Computed values

Calculations on RuIn3 [P42/mnm, tetragonal] with B3LYP yield an E_f of -0.29 eV/atom.

With optB88-vdW, we obtain for double perovskite cesium sodium bismuth chloride a volume of 31.8 Å3/atom. Measurements on it find a volume of 31.87 Å³/atom (298 K, diffraction).

Calculations on Ti5Ge3 [P63/mcm] with revPBE yield a volume of 16.5 Å3/atom. Measurements on it find a volume of 16.06 Å³/atom (diffraction).

Calculations on GdAgGe [P-62m, hexagonal] with DFT-LDA (remark: in its own antiferromagnetic order) yield a magnetization M of 0.00 μ_B/atom.

With G0W0@r2SCAN+U with spin-orbit coupling, we obtain for pyrite-type MnSe2 [Pa-3] (on the r2SCAN structure) a calculated energy band gap of 1.89 eV.

Calculations on ZnSnSb2 [I-42d] with r2SCAN+rVV10, corrected for spin-orbit coupling yield an E_f of -0.08 eV/atom.

Calculations on molybdenum antimonide [Im-3m, cubic] with vdW-DF3-opt2 yield a longitudinal acoustic velocity (v_L) of 4.67 km s⁻¹, a transverse elastic wave velocity of 2.54 km s⁻¹ and a Θ_D of 299 K. As measured, Mo3Sb7 (Im-3m) has a Debye temperature of 283 K (polycrystal, calorimetric, relaxation calorimetry).

With GGA-PBE, we obtain for corundum-type chromia a calculated energy band gap of 1.60 eV. When it is measured, the band gap is 3.5 eV (eskolaite).